Calculated properties

Crystal & Space group & Case & Functional & Width of each of Ce³⁺'s two emission bands at 300 K [meV] \\
\hline
La3Si6N11 & #100 & site: La1 & a calculation of Ce³⁺'s light (r²SCAN+U ΔSCF and a learned potential's force constants) & 268 \\
Sr3SiO5 & P4/ncc & - & a calculation of Ce³⁺'s light (r²SCAN+U ΔSCF and a learned potential's force constants) & 294 \\
La2Si3O9 & P63/m & - & a calculation of Ce³⁺'s light (r²SCAN+U ΔSCF and a learned potential's force constants) & 425 \\
Ca2Gd4Al7Si3O23N & C2 & site: Gd4 & a calculation of Ce³⁺'s light (PBEsol ΔSCF and a learned potential's force constants) & 240 \\
Cs2CaH2F2 & I4/mmm & - & a calculation of Ce³⁺'s light (PBEsol ΔSCF and a learned potential's force constants) & 260 \\
SrSiN2 & P21/c & - & a calculation of Ce³⁺'s light (PBEsol ΔSCF and a learned potential's force constants) & 302 \\
Ca3Sc2Si3O12 & #230 & - & a calculation of Ce³⁺'s light (r²SCAN+U ΔSCF and a learned potential's force constants) & 250 \\